First-principles data

- PtCu6 in R-3: N12 (remark: doubtful: it includes the strain energy of another functional's geometry) ΔE<sub>f</sub> -0.08 eV atom⁻¹
- Al<sub>4</sub>In<sub>2</sub>P<sub>5</sub>Sb in P3m1, No. 156: HSE06 calculated largest eigenvalue gap in the neighborhood of the Fermi level 1.000 eV, calculated E<sub>gap</sub> (HOMO-LUMO) 1.000 eV
- AuSrAs in P-6m2, No. 187, neutral O<sub>i</sub> center, pure-element reservoirs, 36-atom supercell: PBEsol defect formation energy -2.38 eV
- (110)-oriented Au<sub>2</sub>Ni surface in I4/mmm, No. 139, slab thickness = 6.0 Å: HSE06 calculated E<sub>gap</sub> 0.00 eV
- Pb<sub>2</sub>SSe in Cm, No. 8: WC calculated largest eigenvalue gap in the neighborhood of the Fermi level 0.332 eV, calculated E<sub>gap</sub> (HOMO-LUMO) 0.332 eV; vs expt.: PbS0.5Se0.5 (alloy, Fm-3m): band gap = 0.33 eV (300 K)
- KDP-type H<sub>6</sub>AsNO<sub>4</sub>, Si<sub>As</sub> center, 1 of 4 replaced: AM05 (remark: doubtful: the cell's symmetry or starting geometry may have kept it from a lower structure) highest spin moment of any atom 0.223 μB
- NiPtFe<sub>2</sub> in I4/mmm, No. 139, neutral V<sub>Fe</sub> center, pure-element reservoirs, 32-atom supercell: PBEsol defect formation energy 1.88 eV
- Bi<sub>2</sub>NiO<sub>6</sub> in P4<sub>2</sub>/mnm, No. 136: HSE06 (remark: doubtful: it includes the strain energy of another functional's geometry) ΔE<sub>f</sub> -0.79 eV atom⁻¹